Simulation summary

| formula | symmetry | case | method | remark | result | measured |
|---|---|---|---|---|---|---|
| O4PbSn3 | Amm2 | ultrathin sheet, number of layers: 1 | SevenNet-0+D3(BJ) (machine-learned potential) | doubtful: it relaxed to a cell whose proportions differ from the given one's by over 8% | formation energy -1.25 eV per atom | - |
| L10 PtZn | - | - | DFT (LDA) | - | density of states within about 0.2 eV of the Fermi level 0.224 states/eV per atom; mean Fermi velocity 11.15 10⁵ m/s | - |
| CoPd | P-6m2 | - | DFT-PBEsol | - | density of states within about 0.2 eV of the Fermi level 1.013 states/eV per atom; mean Fermi velocity 3.356 10⁵ m/s; spin polarisation near the Fermi level -72.74 %; largest spin moment on one atom 1.942 μB | CoPd (alloy, Fm-3m): ordered moment = 2 μB (for Co, neutron diffuse scattering) |
| AgIn | C2/m | (100) surface, 12.2 Å film | vdW-DF-C09 | - | surface energy 0.74 J/m² | - |
| GaInS2 | - | neutral vacant S site (Va_S) (next to 3 Ga) in a sheet, 36 atoms per supercell | DFT-PBE | doubtful | ionization potential 5.70 eV | - |
| CPb2Se2 | I-4m2 | P dopant on a C site (P_C), 1 of 5 replaced | PBE+D3(BJ) | - | substitution energy -2.41 eV | - |
| CaHfNP | R3m | (11-20) facet, thickness t = 7.0 Å | PET-OMat-S (machine-learned potential) | - | surface energy 0.89 J/m² | - |
| CsNbO6W | Imma | - | DFT-PBEsol | - | density 5.990 g/cm³; mean distance to the nearest neighbour 2.060 Å; lattice constant a 7.305 Å; lattice constant b 7.375 Å; lattice constant c 10.41 Å; mean distance from Nb to its 6 nearest neighbours 1.973 Å | - |